Crystal & Symmetry & lab value & Theory & Remark & Result \\
\hline
tetragonal InGa$_{6}$P$_{7}$ & I$\bar{4}$m2 & - & HSE06 & - & V/N 21.0 Å^3/atom \\
W & - & volume 15.85 Å³/atom (298 K, diffraction) & r2SCAN & - & V/N 15.9 Å^3/atom \\
InGaAl5N7 & R3m & - & DD-r2SCANH & - & calculated minimum direct band gap 3.312 eV \\
orthorhombic Mo$_{3}$CAs & Cmcm & - & PBEsol & without LO-TO splitting & highest phonon wavenumber at q = 0 (without LO–TO splitting) 771 1/cm \\